PET-OMat-S (machine-learned potential) predicts that YScIn2N4 (yttrium scandium indium nitride) (space group P4/mmm, No. 123) has a formation energy from the elements of -0.7 eV/atom.
DFT-r2SCAN predicts that intermetallic Li2MgCd (space group Fm-3m, No. 225) (same cell size and shape as Li2MgIn) has a resistivity ρ at 300 K of 8 micro-ohm cm.
vdW-DF-cx predicts that CaY2O4 (calcium yttrium oxide) (space group Cmcm, No. 63) (remark: doubtful: it includes the strain energy of another functional's geometry) has a formation energy from the elements of -3.6 eV/atom.
BEEF-vdW gives intermetallic NiZnAl4 (space group I41/amd, No. 141) an average volume per atom of 17 A^3/atom.
HISS+SOC gives Rb4TeSe (space group P4/mmm) a calculated E_gap of 2.7 eV.
DFT (LDA) predicts that intermetallic ZrAl2Mn3 (space group P4/mmm, No. 123) (remark: doubtful: it relaxed to a cell whose proportions differ from the given one's by over 8%) has a calculated E_gap of 0.0 eV.
DFT-PBEsol gives Sc2GeTe (space group R3m, No. 160) a N(E) within ~0.2 eV of EF of 0.299 states/eV per atom, an average Fermi velocity of 4.106 10⁵ m/s, a Hill-averaged shear modulus GH of 35.46 GPa, an E_VRH of 91.54 GPa, an unscreened plasma energy averaged over polarisation directions of 2.542 eV and an intraband plasma frequency ωp (E ∥ ab) of 2.320 eV.
DFT (LDA) predicts that Ir2NiCuAl4 (space group Cmmm) has a N(E) within ~0.2 eV of EF of 0.302 states/eV per atom.
DFT-PBEsol gives FeCo (space group Amm2) (remark: doubtful) a density of 9.564 g cm⁻³, an average nearest-neighbor distance of 2.395 Å, a cell length a of 3.889 Å, a b-axis lattice constant of 7.293 Å, a c-axis lattice parameter of 4.216 Å and a Co–neighbour distance averaged over the 12 closest atoms of 2.415 Å. In experiments on FeCo (wairauite, Pm-3m), the density is 8.23 g/cm³ (calculated from X-ray cell).
PET-MAD-S 1.6 (machine-learned potential) predicts that K2Cu2SeS (space group C2/m, No. 12) has an average volume per atom of 23 A^3/atom.
optB86b-vdW gives WMoO4 (tungsten molybdenum oxide) (space group Imm2, No. 44) a N(E) within ~0.2 eV of EF of 0.471 states/eV per atom.
DFT-PBEsol predicts that Ca3WO6 (calcium tungsten oxide) (space group P21/c, No. 14) (applied [100]–[010] shear of +2.25%) (remark: without LO-TO splitting) has a top zone-centre optical mode of 800 1/cm. In the lab, unstrained Ca3WO6 (P21/c) shows a highest zone-centre phonon of 811 cm⁻¹ (powder, Raman).